## chalcopyrite ZnSnAs2 [I-42d]
SCAN results
lattice constant a: 5.849 Å
lattice constant c: 11.746 Å
experiment: a = 5.852 Å

## T1-Mo5Si3
RPBE results
volume: 14.6 Å³ per atom
experiment: volume 14.17 Å³/atom (diffraction)

## AlTaNi2 [Fm-3m]
vdW-DF2 results
lattice constant a: 6.093 Å
experiment: a = 5.96 Å

## Sr2YNbO6 [P21/c]
HSE06 results
calculated band gap: 4.94 eV
experiment: band gap 3.9 eV (powder, diffuse reflectance)

## CsYZnSe3 [Cmcm]
r2SCAN0 results
volume: 30.5 Å³ per atom
experiment: volume 29.82 Å³/atom (153 K, diffraction)

## ZnAl2O4 spinel [Fd-3m]
revPBE results
isotropic shear modulus: 97.5 GPa
isotropic Young's modulus: 247 GPa
isotropic Poisson's ratio: 0.269
elastic constant C11: 261 GPa
elastic constant C12: 138 GPa
elastic constant C13: 138 GPa
experiment: shear modulus 95.1 GPa (gahnite, Voigt-Reuss-Hill average, Brillouin scattering), Young's modulus 282 GPa (polycrystal), C11 295 GPa (spinel, single crystal, 298 K, Brillouin scattering), C12 163 GPa (spinel, single crystal, 298 K, Brillouin scattering)

## K6Yb3P5S20 [C2/c]
PBE+D3 results
formation energy: -1.00 eV per atom

## orthorhombic W3Al2O12
HSEsol results
lattice constant a: 12.595 Å
lattice constant b: 9.029 Å
lattice constant c: 9.117 Å

## Zr2Nd2O7 [Fd-3m]
r²SCAN results
formation energy: -3.76 eV per atom
experiment: formation enthalpy -967.24 kcal/mol (298 K)

## cubic ZrBaO3
revPBE results
isotropic shear modulus: 88.2 GPa
isotropic Young's modulus: 219 GPa
isotropic Poisson's ratio: 0.242
elastic constant C11: 273 GPa
elastic constant C12: 75.9 GPa
elastic constant C13: 75.9 GPa
experiment: shear modulus 97.2 GPa (polycrystal, 96% dense, 298 K), Young's modulus 243 GPa, Poisson's ratio 0.31

## Zn2PN3 [Cmc21]
vdW-DF3-opt2 results
volume: 10.5 Å³ per atom

## NiGd [Cmcm]
PBE+D3 results
formation energy: -0.41 eV per atom
experiment: formation enthalpy -60.6 kJ/mol (powder, direct synthesis calorimetry)

## diopside (CaMgSi2O6) [C2/c]
revTPSS results
formation energy: -2.99 eV per atom
experiment: formation enthalpy -3206.2 kJ/mol (diopside, 298 K)

## rocksalt YSb
RPBE results
volume: 30.7 Å³ per atom
experiment: volume 29.28 Å³/atom (diffraction)

## Pb2(VO)3(SeO3)5 [Pnma]
PBE+D3 results
remark: D3 may have made this false; in its own antiferromagnetic order
net magnetic moment: 0.00 μB per atom

## β-PbO2
PBE+D3 results
lattice constant a: 5.029 Å
lattice constant c: 3.439 Å
experiment: a = 4.95, c = 3.38 Å (rutile)

## IrBaO3 [Pm-3m]
r²SCAN results
volume: 13.1 Å³ per atom
experiment: volume 13.79 Å³/atom (diffraction)

## chalcopyrite ZnGeP2 [I-42d]
revPBE results
remark: without LO-TO splitting
highest zone-center phonon frequency: 366 cm⁻¹
experiment: highest zone-centre phonon 399 cm⁻¹ (optical phonon spectroscopy)

## Be3Al2Si6O18 [P6/mcc]
revPBE results
bulk modulus: 163 GPa
experiment: bulk modulus 176 GPa (beryl, single crystal, 298 K, adiabatic)

## Pd3P2S8 [P-3m1]
r²SCAN results
cohesive energy: 3.67 eV per atom

## NiO [Fm-3m]
optB86b-vdW results
bulk modulus: 208 GPa
experiment: bulk modulus 192 GPa (low-pressure distorted rock salt, powder, 295 K, synchrotron XRD in diamond anvil cell)

## BiCsGeS4 [P21/c]
HSE06 results
calculated band gap: 2.95 eV
experiment: BiCsGeS4 (monoclinic): band gap 2.28 eV

## chalcopyrite SnZnP2
PBE results
remark: of the electrons alone, at long wavelengths
refractive index: 3.54
birefringence: 0.00601

## cubic SiP2
RPBE results
lattice constant a: 5.774 Å
experiment: a = 5.707 Å (298 K, diffraction)